Crystal & Space group & Case & Theory & Volume per atom [Å³ per atom] & observed \\
\hline
Ni$_3$La & R$\bar{3}$m & uniaxial [1$\bar{1}$00] strain of +1% & DFT-PBEsol & 15 & unstrained Ni3La (R-3m): volume = 15.56 Å³/atom (diffraction) \\
BiIn$_2$Ag$_2$ & P3m1 & - & PET-OMat-S (machine-learned potential) & 26 & - \\
TaGaBa$_2$O$_6$ & P4/mmm & - & DFT-PBEsol & 13 & - \\
Ni$_2$Co$_3$Si$_{10}$ & C2/m & biaxial ε$_∥$ = +2.4%, (001) plane & GFN1-xTB (tight binding) & 14 & - \\
NbPtNi & Imm2 & - & MACE-MPA-0 (machine-learned potential) & 15 & - \\
ordered W$_{0.25}$Mo$_{0.75}$Te$_2$ & Imm2 & P = 3 GPa & r2SCAN+rVV10 & 24 & - \\
Co$_6$NbTi & P4/mmm & - & SevenNet-0 (machine-learned potential) & 12 & - \\
Ti$_2$ZrSi$_2$Ge & Cmmm & - & r2SCAN+rVV10 & 16 & - \\
InAuPdPt & Pmm2 & - & PET-OMat-S (machine-learned potential) & 17 & - \\
YScSi2O7 & C2 & - & PET-MAD-S 1.6 (machine-learned potential) & 12 & - \\
ordered CdTe$_{0.75}$Se$_{0.25}$ & P$\bar{4}$3m & biaxial ε$_∥$ = +3%, (111) plane & PBE+D3(BJ) & 35 & - \\
rock salt rubidium iodide & Fm$\bar{3}$m & - & PET-OMAD-S (machine-learned potential) & 49 & volume = 49.21 Å³/atom (diffraction) \\